Calculated properties

Q: What does PBE+D3(BJ) give for HfSeTe (P-3m1)?
A: The heat of formation is -0.92 eV/atom.

Task: estimate the r²SCAN result for ordered InTe0.5S0.5 (Fmmm).
Answer: heat of formation -0.46 eV/atom

Task: estimate the GGA-PBE result for InPOF5 (C2/m) (remark: doubtful: it includes the strain energy of another functional's geometry).
Answer: heat of formation -2.25 eV/atom

Q: What does GGA-PBEsol give for Sn2GaCuO6 (R3)?
A: The heat of formation is -1.48 eV/atom.

Task: estimate the TPSS result for ZrTiO4 (P21) (remark: doubtful: it includes the strain energy of another functional's geometry).
Answer: heat of formation -3.26 eV/atom
When ZrTiO4 (alloy, Pbcn) is measured, the formation enthalpy is -2024 kJ/mol, or -3.497 eV/atom (298 K, oxide-melt solution calorimetry).

Q: What does GGA-PBEsol give for NiCuAl5 (Cm)?
A: The heat of formation is -0.22 eV/atom.

Task: estimate the r²SCAN result for CoRuMo4 (R-3m) (remark: doubtful: it includes the strain energy of another functional's geometry).
Answer: heat of formation 0.73 eV/atom

Task: estimate the GGA-PBE result for BaCaZr2O6 (Fm-3m).
Answer: heat of formation -3.22 eV/atom